Calculated properties

MS2 predicts that perovskite ScSmO3 (remark: 4f levels left out) has a calculated min. direct gap of 4.92 eV. When ScSmO3 (Pnma) is measured, the band gap is 5.55 eV (film, ellipsometry). BEEF-vdW predicts that Ga5Gd3O12 garnet has a site-resolved spin magnetic moment of Gd of 6.85 μB. DFT-r2SCAN predicts that chalcopyrite CdSiP2 has an elastic constant C33 of 110 GPa, an elastic constant C44 of 57.9 GPa and an elastic constant C66 of 54.0 GPa. DFT-PBEsol gives triclinic Na2Be4B4O11 [P1] a calculated VBM–CBM gap of 4.93 eV. rev-vdW-DF2 predicts that B2 RuZr [Pm-3m] has an a of 3.252 Å. When it is measured, a = 3.253 Å (diffraction). HSEsol gives C15 Laves phase Ir2Ce a magnetic moment of 0.32 μB/atom. PBE0 predicts that Mg10Si3O14(OH)4 [Pnn2] has a calculated min. direct gap of 7.86 eV. revPBE predicts that NaCl-type SrS has an a of 6.117 Å. Experimentally, SrS (Fm-3m) has a = 6.008 Å (NaCl type). r2SCAN+rVV10 gives inverse spinel Fe2NiO4 [Imma] an a of 5.870 Å, a b of 5.869 Å and a c-axis lattice parameter of 8.239 Å. BLYP predicts that CrB-type NbB [Cmcm] has an a of 3.350 Å, a b of 8.863 Å and a c-axis lattice parameter of 3.191 Å. Experimentally, it has a = 3.298, b = 8.724, c = 3.166 Å (diffraction, on the paper's own axes). revPBE gives BaTm2ZnO5 [Pnma] a static k value of 24.0. Experimentally, it has a static permittivity of 16.1 (at 9.9 GHz). DD-r2SCANH predicts that pyrite FeS2 [Pa-3] (based on the r2SCAN crystal structure) has a calculated VBM–CBM gap of 1.51 eV. HSE06+D3 predicts that frankdicksonite (BaF2) has a static k value of 7.7. Measurements on it find a static permittivity of 7.32. BLYP gives α-Ti [P63/mmc] an average volume per atom of 17.8 A^3/atom. Experimentally, Ti (P63/mmc) has a volume of 17.66 Å³/atom (diffraction). DFT-r2SCAN gives chalcopyrite CdSnAs2 [I-42d] an a of 6.142 Å and a c-axis lattice parameter of 12.030 Å. In the lab, CdSnAs2 (I-42d) shows a = 6.084, c = 11.916 Å (chalcopyrite). rVV10 gives A15 Nb3Pb [Pm-3n] an average volume per atom of 19.8 A^3/atom. In experiments on Nb3Pb (Pm-3n), the volume is 18.30 Å³/atom (diffraction).